Simulation summary

Compound; Space group; Case; Theory; Remark; Theoretical band-gap energy [eV]; experiment
SiAsS; P2221; -; HSE06+D3; -; 2.77; -
Ti₃Cu₄Sn₄ intermetallic; I4̄2m; -; r2SCANh; -; 0.37; -
Ba3O2(O2); P63/mmc; -; HSE06; -; 3.32; -
Cr₃Ru₂HgGe (chromium ruthenium mercury germanide); P4/nmm; -; r2SCAN; -; 0.00; -
Zn₃(AsO₄)₂; R3; start: r²SCAN; GW (G0W0@r2SCAN); -; 5.41; -
La₁₁Ni₈Sb₁₁ (lanthanum nickel antimonide); C2; -; r2SCAN+rVV10; -; 0.10; -
RuOs₃P₈ (ruthenium osmium phosphide); P2/m; start: r²SCAN; GW (G0W0@r2SCAN); -; 1.08; -
NiCrO₄ (nickel chromium oxide); Cmcm; -; r2SCAN+U; -; 2.20; -
AgMo₃O₁₀ (silver molybdenum oxide); P2/c; -; HSE06; -; 2.09; -
CsTaWO₆ (cesium tantalum tungsten oxide); Imma; -; r2SCAN; -; 3.25; CsTaWO6 (alloy, Fd-3m): band gap = 3.5 eV (diffuse reflectance)
Be4ZrN4; Cmcm; -; r2SCAN; -; 3.01; -
LiGaAl2As2Se2; P-4m2; -; G0W0 with spin-orbit coupling; -; 2.82; -
Lu₁₁AgTa₄O₂₈ (lutetium silver tantalum oxide); P1; spin-restricted; r2SCANh; -; 1.91; -
NdBi₁₅SbOSe₁₀; Pm; -; r2SCAN+rVV10; 4f levels left out; 0.00; -
Ba21OSe6S8F12; Cm; -; HSE06; -; 3.06; -
AgSb₂O₆; C2/m; -; HSE06; -; 1.91; -
K₆TaNb₅O₁₈ (potassium tantalum niobium oxide); Pmm2; -; HSE06; -; 2.98; -
TaIrSn intermetallic; P4̄m2; -; r2SCAN; -; 0.00; TaIrSn (F-43m): optical gap = 2.4 eV (diffuse reflectance)
2H beta-GaSe; -; -; vdW-DF-cx; -; 0.72; band gap = 2.01 eV (295 K, photoluminescence peak)
AgTi₃Se₆ (silver titanium selenide); P3̄1m; -; HSE06; -; 0.31; -
phenacite-type Ge₃N₄; -; -; HSE06; -; 3.74; -
clinocervantite (SbO₂); -; -; G0W0 with spin-orbit coupling; -; 4.20; SbO2 (Pna21): band gap = 3.26 eV (powder, UV-vis absorption at room temperature)
La₃NbO₇ (lanthanum niobium oxide); Cmcm; -; r2SCAN; -; 3.34; La3NbO7 (phase not stated): band gap = 3.9 eV (powder)
TaNi2Pd; Pmmn; -; r2SCAN; -; 0.00; -
ordered Mg₀.₅Cd₀.₅S; P4̄m2; -; HSE06; -; 3.16; -
Pb₁₂Ti₁₁RuO₃₅F; Fmm2; -; HSE06; -; 2.05; -
Mg₄InSbTe₄; Cm; -; HSE06; -; 2.26; -
LiPt₃ intermetallic; Pm3̄m; -; r2SCAN; -; 0.00; -
SiTeS; P1̄; -; r2SCAN+D4; -; 1.55; -
wurtzite SiC; -; -; HSE06+D3; -; 3.13; band gap = 3.2 eV (2H)
NaInGeSe₄; I222; -; r2SCAN+rVV10; -; 1.58; -
KNaGa₂Ti₄O₁₂; P2₁/m; -; HSE06 with spin-orbit coupling; -; 4.83; -